## AuMn2Ge in P4/mmm
HSE03 results
calculated energy band gap: 0.0 eV

## stannite SnZnAg2S4, -0.5% biaxial strain in the (110) plane
HSE06 hybrid DFT results
out-of-plane strain ε_⊥ for the (110) orientation: 0.444 %

## Al3P2As in I-4m2, at 3 GPa
PET-MAD-S 1.6 (machine-learned potential) results
cell volume per atom: 21 A^3/atom

## CaSrO2 in I4_1/amd
SG4 results
relative permittivity ε_r (electronic contribution, averaged over directions): 3.894
direction-averaged n(0): 1.974
Δn (n_e − n_o): 0.000

## NaKSe in P4/nmm
DD-r2SCANH results
calculated energy band gap: 3.2 eV

## Nb3Ru4Cu in I4/mmm, -1.2% biaxial strain in the (001) plane
r2SCAN meta-GGA results
remark: without LO-TO splitting
highest-frequency Γ mode without LO–TO splitting: 274 cm-1

## Al3NiPt2 in R3m, +1% biaxial strain in the (11-20) plane
DFT (PBEsol) results
minimum optical phonon frequency ω_min at the Γ point (imaginary modes negative): 71.36 cm-1

## PbTi2Zr2Sb in I4mm
DFT (PBEsol) results
DOS within ~0.2 eV of E_F: 0.843 states/eV per atom

## V2CoS6 in C2/m
rVV10 results
cell volume per atom: 18 A^3/atom

## BiLiRb2 in Cmcm, +2% biaxial strain in the (001) plane, other dimensions held
DFT (PBEsol) results
strain energy E_s: 2.846 meV per atom
⟨σ_∥⟩ (tension positive): 0.540 GPa

## L12 Mn3Ge in Pm-3m, +2% biaxial strain in the (001) plane, other dimensions held
HSEsol results
remark: doubtful; without LO-TO splitting
highest-frequency Γ mode without LO–TO splitting: 223 cm-1

## MgCaSrS3 in C2/c, on the lattice of SrCaMgSe3
DFT (PBEsol) results
minimum optical phonon frequency ω_min at the Γ point (imaginary modes negative): -124.0 cm-1

## Nb3VP4 in P3m1, on the lattice of Hf3VP4
HSE06 hybrid DFT results
calculated energy band gap: 0.0 eV

## Al6PAs2Sb3 in P3m1, -1.5% biaxial strain in the (0001) plane
M05 results
calculated energy band gap: 1.7 eV

## Sr3Si5 in P-62m
DFT (PBEsol) results
remark: without LO-TO splitting
highest-frequency Γ mode without LO–TO splitting: 440 cm-1

## Al2BaTe4 in P4/nbm
DFT-LDA results
ΔH_f: -0.9 eV per atom

## α-V2O5 in Pmmn, -0.5% biaxial strain in the (001) plane
r2SCAN meta-GGA results
lattice parameter along the a axis: 3.523 Å
b-axis length: 11.46 Å
lattice constant c: 4.421 Å
crystallographic density D_x: 3.383 g/cc
mean nearest-neighbour distance: 1.684 Å
minimum first-shell coordination distance d_min of O: 1.573 Å
expt.: V2O5 (Pmmn): a = 3.564, b = 11.512, c = 4.368 Å (292 K, diffraction, on the paper's own axes); unstrained V2O5 (Pmmn): density = 3.32 g/cm³ (293 K)

## Mo3TaHf2 in Cmm2
DFT (PBEsol) results
ΔH_f: 0.0 eV per atom

## CdZn3Se3Te in Cm, +3% uniaxial strain along [001], other dimensions held
Stillinger-Weber (force field) results
strain energy E_s: 7.693 meV per atom
uniaxial normal stress (compression negative): 3.181 GPa

## Al4P2AsSb in R3m, at 4 GPa
r2SCAN meta-GGA results
minimum optical phonon frequency ω_min at the Γ point (imaginary modes negative): 51.03 cm-1
κ_l,avg (300 K): 30.51 W/m-K
in-plane (⊥ c) lattice thermal conductivity at room temperature: 38.58 W/m-K
average lattice thermal conductivity of the isotopically pure crystal at room temperature: 30.75 W/m-K

## ScAuGe in F-43m, -0.8% uniaxial strain along [111]
PBEsol on HSE06 bands with spin–orbit coupling results
directionally averaged electron mobility at room temperature: 189.7 cm2/V·s
electron mobility along the stress direction at room temperature: 184.2 cm2/V·s
mean transverse electron mobility (⊥ to the loading axis, 300 K): 192.5 cm2/V·s
hole mobility μ_h at room temperature (averaged over directions): 1002 cm2/V·s
μ_h along the stress axis at room temperature: 1557 cm2/V·s
average hole mobility perpendicular to the stress at room temperature: 724.1 cm2/V·s

## AlCdSiN3 in P2_1
optB88-vdW results
remark: doubtful: it includes the strain energy of another functional's geometry
ΔH_f: -1.1 eV per atom

## NbScO4 in I4_1/a
DFT (PBEsol) results
minimum optical phonon frequency ω_min at the Γ point (imaginary modes negative): 104.0 cm-1
relative permittivity ε_r (electronic contribution, averaged over directions): 5.723
direction-averaged n(0): 2.392
Δn (n_e − n_o): -0.132

## OCl2 in I4_1/amd
r2SCAN+D3(BJ) results
cell volume per atom: 22 A^3/atom

## Cu3PtTa2 in R-3m, on the lattice of Ta2PtAl3
HSE06 hybrid DFT results
calculated energy band gap: 0.0 eV

## SnHf3 in P6_3/mmc
DFT (PBEsol) results
DOS within ~0.2 eV of E_F: 0.737 states/eV per atom

## pyrite-type SnO2 in Pa-3
DFT-LDA results
calculated E_g^dir: 1.080 eV
expt.: SnO2 (P42/mnm): band gap = 3.5 eV (n-type electrode)

## WPbF6 in R-3
SevenNet-0 (machine-learned potential) results
elastic stiffness constant C44: 16.68 GPa
ν (Hill average): 0.216
v_L (polycrystal): 1.886 km/s
isotropic aggregate V_S: 1.135 km/s
θ_D from the mean sound velocity: 140.4 K

## Zn2CdTe3 in C222_1
DFT (PBEsol) results
cell volume per atom: 30 A^3/atom

## Sc3PdGa5 in P-62m
HSE06 hybrid DFT results
cell volume per atom: 17 A^3/atom

## SrGeF6 in Fm-3m, +2.4% biaxial strain in the (111) plane
SevenNet-0 (machine-learned potential) results
strain energy E_s: 2.693 meV per atom
⟨σ_∥⟩ (tension positive): 0.958 GPa

## Al3AgP2Te2 in P-4m2
PET-MAD-S 1.6 (machine-learned potential) results
elastic stiffness constant C44: 26.17 GPa
ν (Hill average): 0.315
v_L (polycrystal): 4.733 km/s
isotropic aggregate V_S: 2.458 km/s
θ_D from the mean sound velocity: 279.4 K